Experiment gives Na3SbSe4 (I-43m) a volume of 26.38 Å³/atom (diffraction). r²SCAN+rVV10 predicts that cubic Na3SbSe4 has a volume of 26 Å³ per atom.
r²SCAN+rVV10 gives CaMgBi in I4/mmm a volume of 28 Å³ per atom.
r²SCAN gives SrY4Se5 in R-3m a volume of 25 Å³ per atom.
Experiment gives Na2Nb4O11 (C2/c) a volume of 12.01 Å³/atom (diffraction). r²SCANh gives Na2Nb4O11 in R3c a volume of 12 Å³ per atom.
When InS (Pnnm) is measured, the volume is 23.29 Å³/atom (diffraction). r²SCAN gives InS in I4/mmm a volume of 22 Å³ per atom.
r²SCAN gives TmCo4B in P6/mmm a volume of 12 Å³ per atom.
r²SCAN gives scheelite-type EuMoO4 a volume of 14 Å³ per atom.
HSEsol predicts that Ba2SbCl in R-3m has a volume of 39 Å³ per atom.
HSE06+D3 predicts that InSb3Te6 in R3m has a volume of 30 Å³ per atom.
rev-vdW-DF2 gives Sr2RhGa in R3m a volume of 32 Å³ per atom.
HSE06+D3 gives SmAlH6 in R-3m a volume of 8 Å³ per atom.
r²SCAN predicts that Ni3CuN in Pm-3m has a volume of 10 Å³ per atom.
HSE06+D3 gives ordered AlSb0.5As0.5 in I-42d a volume of 25 Å³ per atom.
Experiment gives Ca2SiO4 (P21/c) a volume of 14.02 Å³/atom (298 K, diffraction). r²SCAN predicts that Ca2SiO4 in P-3m1 has a volume of 14 Å³ per atom.
r²SCAN gives CaPr2In3 in P4/mmm a volume of 29 Å³ per atom.
r²SCAN gives NaAg3HfTe4 in P-43m a volume of 33 Å³ per atom.
r²SCAN+rVV10 predicts that HfTiSe4 in P2/m has a volume of 24 Å³ per atom.
r²SCAN gives WZnAl2 in I-4m2 a volume of 14 Å³ per atom.
r²SCAN+U+rVV10 predicts that CdMn2Cl6 in P-31m has a volume of 23 Å³ per atom.
r²SCAN predicts that HgCrTeO6 in P312 has a volume of 12 Å³ per atom.
r²SCAN predicts that C15 CaNi2 has a volume of 15 Å³ per atom.
As measured, Mg2GeO4 (Fd-3m) has a volume of 10.01 Å³/atom (diffraction). r²SCAN gives Mg2GeO4 in Fd-3m (no spin) a volume of 10 Å³ per atom.
r²SCAN gives FeCo6Al5 in Cmmm a volume of 11 Å³ per atom.
PBEsol gives Fe5Sn in P-3m1 a volume of 12 Å³ per atom.